Computed values

1. KHf20HTe8 (P1): r2SCAN+rVV10 elongation of the Wulff polyhedron 1.01, flatness of the crystal's equilibrium form 5.25, percentage of total facet area from the dominant form in the equilibrium morphology 73 %, average surface energy of the equilibrium crystal shape 0.54 J/m^2, energy of formation of a 5 nm nanocrystal -0.342 eV per atom, sphericity of the Wulff shape 0.59
2. manganese zinc germanide MnZnGe (No. 38): r²SCAN mass per unit volume 6.63 g/cm^3, ΔE vs. competing phases 111 meV per atom, E_coh per atom 2.86 eV per atom, D(E_F) 0.27 per eV per atom
3. Gd2GeO5 (No. 14), (100) facet: the study of adsorption in HSE06 (starting from r2SCAN's structures) ΔE_ads(OH) at the HSE06 level 2.25 eV
4. B4As3S4 (No. 147): HSE06 theoretical minimum direct band gap 2.18 eV
5. Ru3B (P-3m1), (0001) surface, sites: 2: the study of adsorption in the RPA (on RPBE's orbitals and structures) ΔE_RPA(top − best non-top site) for CO -0.56 eV
6. platinum silicide Pt5Si4 (No. 87), (101) facet: r²SCAN WF 5.01 eV
7. ScCo2 intermetallic (No. 194): r²SCAN magnetization M 0.81 Bohr magnetons per atom
8. Ag39Te4 (P-42m): r2SCAN+rVV10 B_0 88 GPa
9. strontium tantalum oxide Sr2Ta2O7 (No. 36): DD-r2SCANH with spin-orbit coupling DD-r2SCANH minimum direct gap minus fundamental gap 0.00 eV
10. barium bismuth vanadium oxide Ba2BiVO6 (No. 36): HSE06 theoretical minimum direct band gap 4.03 eV
11. Ti20Ga7Sn8 (C2/m): r²SCAN cell volume per atom 17.7 A^3/atom
12. cerium nitride Ce2N (No. 166): r²SCAN magnetization M 0.00 Bohr magnetons per atom
13. CaPt4P6 (R-3): r²SCAN magnetization M 0.00 Bohr magnetons per atom
14. iron cobalt arsenide Fe3Co2As4 (No. 8): r²SCAN largest atom-resolved magnetic moment 3.03 μ_B, volume magnetization μ_0M 0.87 T, Fermi-level spin polarization magnitude 26 %, ferromagnetic stabilization energy relative to the lowest competing magnetic order 21 meV per magnetic atom
15. NiPd3AlSi3 (R3): r²SCAN mass per unit volume 7.58 g/cm^3, ΔE vs. competing phases 167 meV per atom, E_coh per atom 4.77 eV per atom, D(E_F) 0.34 per eV per atom
16. ScAsO3 (Pnma), (001) surface: r²SCAN surface energy 0.26 J/m^2
17. copper indium oxide Cu2In2O5 (No. 33): r2SCAN+U+rVV10 heat of formation -1.43 eV per atom
18. BiSc3Ge12Se18 (R-3), (01-15) surface: r2SCAN+rVV10 surface energy 0.45 J/m^2
19. Nb6I13F (Cmc21), (010) surface: r2SCAN+rVV10 valence band maximum below the vacuum level 5.31 eV
20. LiCaMg4Cr4Si5O20(AsO4) (No. 120): r2SCAN+U ferromagnetic stabilization energy relative to the lowest competing magnetic order -1 meV per magnetic atom
21. TiNb2Co2NiSi3 (No. 156), (11-20) facet, no spin: r²SCAN valence band maximum below the vacuum level 4.24 eV
22. La2PS (No. 166), (10-17) facet: r²SCAN WF 2.68 eV
23. barium lutetium sulfide BaLu2S4 (No. 63): r²SCAN cell volume per atom 24.8 A^3/atom; vs lab value: BaLu2S4 (Pnma): volume 24.44 Å³/atom (293 K, diffraction)
24. LiMg2Zn3Be3ScSe10 (No. 6): r²SCAN cell volume per atom 20.4 A^3/atom